DFT results

Q: What does DFT-LDA give for a 2D sheet of GaBCO?
A: The calculated direct band gap is 1.383 eV.

Task: estimate the MS2 result for trigonal ScYO3 in P3m1, no. 156 (in the InScO3 lattice).
Answer: calculated direct band gap 4.675 eV

Experimentally, unstrained Ta2O5 (Amm2) has a band gap of 4.0 eV (powder, diffuse reflectance).
Task: estimate the DFT (PBE) result for Ta2O5 in Cmmm (-0.5% biaxial strain in the (100) plane).
Answer: calculated direct band gap 2.911 eV

Task: estimate the HSE06@PBE result for tetragonal SrPbLi2H6 in P4/mmm, no. 123.
Answer: calculated direct band gap 3.224 eV

Task: estimate the hybrid DFT (HSE06) result for cubic HfZnF6 in Fm-3m, no. 225 (-3.6% isotropic strain within the (110) plane).
Answer: calculated direct band gap 8.957 eV

In the lab, unstrained Zn0.5Mg0.5Ga2O4 (alloy, spinel, Fd-3m) shows an optical gap of 4.75 eV (single crystal, 298 K, direct, from α² extrapolation, optical absorption).
Task: estimate the DFT (PBE) result for cubic Ga4ZnMgO8 in F-43m, no. 216 (in the MgZnAl4O8 lattice).
Answer: calculated direct band gap 3.689 eV

Experimentally, Al0.5In0.5N (alloy, wurtzite, P63mc) has an optical gap of 2.56 eV (film, sputtered on sapphire, degenerate n-type 10^20-10^21 cm-3, Burstein-Moss shifted).
Task: estimate the DFT (PBE) result for InAlN2 in R3m.
Answer: calculated direct band gap 0.752 eV

Q: What does vdW-DF-cx give for trigonal MgGe3Zn2O6 in P3m1, no. 156?
A: The calculated direct band gap is 1.083 eV.

Q: What does hybrid DFT (HSE06) give for MgSn5O6 in Cm (at 10 GPa)?
A: The calculated direct band gap is 0.951 eV.

Experimentally, SnS2 (P-3m1) has a smallest direct gap of 2.88 eV (CdI2 type, single crystal, forbidden direct transitions, optical absorption).
Q: What does hybrid DFT (HSE06) give for 2H-SnS2?
A: The calculated direct band gap is 2.399 eV.

Task: estimate the DFT (PBEsol) result for monoclinic ZnHgS2 in P2, no. 3 (ε_[001] = +2.4%, uniaxial).
Answer: calculated direct band gap 0.477 eV

Experiment gives Zn2MgO3 (alloy, P63mc) a band gap of 3.99 eV (film, optical transmission).
Q: What does HSE06@PBE give for trigonal Zn2MgO3 in P3m1, no. 156 (+1.5% isotropic strain within the (0001) plane)?
A: The calculated direct band gap is 2.998 eV.

Q: What does LAK give for cubic SnHfSr2O6 in Fm-3m, no. 225?
A: The calculated direct band gap is 4.856 eV.

Task: estimate the hybrid DFT (HSE06) result for monoclinic TaY2AsO8 in Cm, no. 8 (-1% isotropic strain within the (100) plane).
Answer: calculated direct band gap 4.881 eV

Task: estimate the LAK result for B6N3AsP2 in Cm (+3% biaxial strain in the (001) plane).
Answer: calculated direct band gap 0.510 eV

Q: What does DFT (PBEsol) give for hexagonal LuYO3 in P6_3/mmc, no. 194?
A: The calculated direct band gap is 3.024 eV.

Task: estimate the PBE0@PBE result for a sheet of InGaTe2.
Answer: calculated direct band gap 2.709 eV

Task: estimate the hybrid DFT (HSE06) result for SrAl2TiO6 in P4/mmm.
Answer: calculated direct band gap 1.748 eV

Task: estimate the PBE0@PBE result for trigonal Sn3S5Se in P3m1, no. 156 (ε_[11-20] = +2%, uniaxial).
Answer: calculated direct band gap 2.499 eV

In the lab, PbTe (Fm-3m) shows a smallest direct gap of 0.32 eV (rocksalt, 300 K, direct).
Task: estimate the GW (G₀W₀@PBE) result for rock-salt PbTe in Fm-3m.
Answer: calculated direct band gap 1.127 eV

Task: estimate the PBE0 result for tetragonal Hf2AlKO6 in P4/mmm, no. 123.
Answer: calculated direct band gap 2.427 eV

Task: estimate the DFT (PBEsol) result for cubic Ge5SiN8 in F-43m, no. 216.
Answer: calculated direct band gap 1.912 eV

Experiment gives MoWS4 (alloy, P63/mmc) a smallest direct gap of 1.85 eV (photoluminescence).
Task: estimate the hybrid DFT (HSE06) result for hexagonal MoWS4 in P-6m2, no. 187.
Answer: calculated direct band gap 1.999 eV

Task: estimate the HSE06@PBE result for InAlO3 in R32 (+2% biaxial strain in the (10-10) plane, other dimensions held).
Answer: calculated direct band gap 4.189 eV

Q: What does HSE06@PBE give for beta-Y2Si2O7?
A: The calculated direct band gap is 6.572 eV.

Q: What does hybrid DFT (HSE06) give for orthorhombic SnSi2Ge3 in Imm2, no. 44 (+2.4% isotropic strain within the (001) plane)?
A: The calculated direct band gap is 1.110 eV.

Q: What does DFT (PBEsol) give for rhombohedral Al5ScN6 in R3, no. 146?
A: The calculated direct band gap is 3.880 eV.

Task: estimate the DFT (PBEsol) result for Sr2Pb2O3S in Fmm2 (-0.8% biaxial strain in the (001) plane).
Answer: calculated direct band gap 0.651 eV

Experimentally, Se (P3221) has a smallest direct gap of 1.95 eV (at an unstated temperature).
Q: What does DFT (PBE) give for trigonal Se in P3221?
A: The calculated direct band gap is 0.518 eV.

Task: estimate the HSE06@PBE result for orthorhombic In2YN3 in Immm, no. 71.
Answer: calculated direct band gap 1.416 eV

Task: estimate the PBE0@PBE result for monoclinic AlGa2PAs2 in Cm, no. 8.
Answer: calculated direct band gap 2.719 eV

Experiment gives unstrained OsSbS (P21/c) a band gap of 1.2 eV (thermal gap, from data above 700 K, resistivity vs temperature).
Task: estimate the DFT (PBEsol) result for OsSbS in P21/c (+1.5% uniaxial strain along [100]).
Answer: calculated direct band gap 1.257 eV